HSE06@PBE predicts that a (010) film of InAl2P3 (about 12 Å thick ({110} on the underlying cubic axes), with N for the outermost P) has a theoretical smallest valence-to-conduction band gap at the same k-point of 1.071 eV.
MACE-MPA-0 (machine-learned potential) gives HfVS4 (#7) an average volume per atom of 18 A^3/atom.
WC gives a (001) slab of karrooite (magnesium dititanate) (5.0-Å-thick slab) a theoretical band gap E_g of 2.7 eV. Experiment gives bulk MgTi2O5 (pseudobrookite, Cmcm) a band gap of 3.4 eV.
vdW-DF-cx gives TiGeO4 (Cmmm) (remark: doubtful: it includes the strain energy of another functional's geometry) a formation enthalpy of -2.5 eV atom⁻¹.
DFT (PBE) gives Mg4SSeTe2 (#38) a theoretical largest eigenvalue gap in the neighborhood of the Fermi level of 1.669 eV and a theoretical HOMO-LUMO gap of 1.669 eV.
PET-OMAD-S (machine-learned potential) gives Al2InGa3Sb6 (#157) a bulk elastic modulus of 49 GPa.
SevenNet-l3i5 (machine-learned potential) predicts that AuCoAs2 (#164) has an elastic stiffness constant C11 of 136.2 GPa, an elastic stiffness constant C12 of 106.8 GPa, an elastic stiffness constant C13 of 69.58 GPa, an elastic stiffness constant C33 of 248.6 GPa and an elastic stiffness constant C44 of -4.11 GPa.
HSE06@PBE gives the As(P) defect in boron phosphide (#44) (1-in-16 doping, with -1.2% equibiaxial strain parallel to (110)) a theoretical largest eigenvalue gap in the neighborhood of the Fermi level of 1.738 eV and a theoretical HOMO-LUMO gap of 1.738 eV. In experiments on undoped BP (F-43m), the band gap is 2.0 eV (300 K).
rVV10 predicts that tantalum diselenide (#194) has a density of states N(E) averaged over approximately E_F ± 0.2 eV of 0.830 states/eV per atom.
DFT (PBE) predicts that NbSiC2 (R3m) has a density of states N(E) averaged over approximately E_F ± 0.2 eV of 0.462 states/eV per atom and an average Fermi velocity of 3.383 10⁵ m/s.
DFT-LDA predicts that orthorhombic tin selenide (#62) (remark: doubtful: it includes the strain energy of another functional's geometry) has a formation enthalpy of -0.4 eV atom⁻¹. Measurements on it find a formation enthalpy of -92 kJ/mol, or -0.477 eV/atom (298 K).
DFT (PBEsol) gives a (0001) slab of C40 tantalum digermanide (4.5-Å-thick slab) an average distance from each atom to its closest neighbor of 2.618 Å, a film thickness (nucleus to nucleus) of 2.532 Å and a separation of the closest pair of atoms of 2.618 Å.
DFT (PBE) gives an isolated sheet of bismuth telluride an ionization energy of 5.4 eV.
PET-OMAD-S+D3(BJ) (machine-learned potential) predicts that an isolated sheet of WSSe (#164) (number of layers: 1) has a cleavage energy of 0.9 J m⁻².
DFT (PBEsol) predicts that the v(N)^{0} defect (next to 1 Ge, 1 Si and 2 Sn) in Sn3GeSi2N8 (#44) (28 atoms per supercell) has a mean outward NN displacement Δr around the defect of -0.002 Å and a displacement d_max of the most displaced host atom of 0.258 Å.
DFT (PBEsol) gives a (010) slab of In3PAs2 (#44) (19.2-Å-thick slab) an average distance from each atom to its closest neighbor of 2.571 Å, a film thickness (nucleus to nucleus) of 17.53 Å and a separation of the closest pair of atoms of 2.519 Å.
PET-MAD-S 1.6 (machine-learned potential) predicts that the v(W)^{0} defect (site 1 of 3) in ordered W0.75Mo0.25Te2 (#25) (24-site supercell, all Δμ = 0 relative to the elemental phases) (remark: doubtful: it includes the strain energy of another functional's geometry) has an E_form of 2.0 eV.
DFT (PBEsol) gives the (11-20) surface of Ca4Sb2Se (P-6m2) (5.0 Å film) a theoretical band gap E_g of 0.7 eV.
PW91 gives Ta substituting for Zr in ZrMoS3Te (P3m1) (1 in 4) a density of states N(E) averaged over approximately E_F ± 0.4 eV of 0.477 states/eV per atom.
r2SCAN meta-GGA gives HfZrS4 (P2/m) a theoretical band gap E_g of 1.0 eV.
DFT (PBE) gives BaSr2Ti3O9 (P-3m1) a formation enthalpy of -3.1 eV atom⁻¹.
r2SCAN meta-GGA gives the In(Li) defect in hexagonal antiperovskite LiBa3N (substitution level 1/6) a substitution energy E_sub of -1.2 eV.
DFT (PBEsol) predicts that a (11-20) slab of magnesium germanium nitride (#156) (4.8-Å-thick slab) has a theoretical smallest valence-to-conduction band gap at the same k-point of 0.909 eV. As measured, MgGeN2 (Pna21) has a band gap of 4.28 eV (film, optical transmittance).
r2SCAN+D3(BJ) predicts that an isolated sheet of 2H-lead iodide (number of layers: 1) has an ionization energy of 6.6 eV.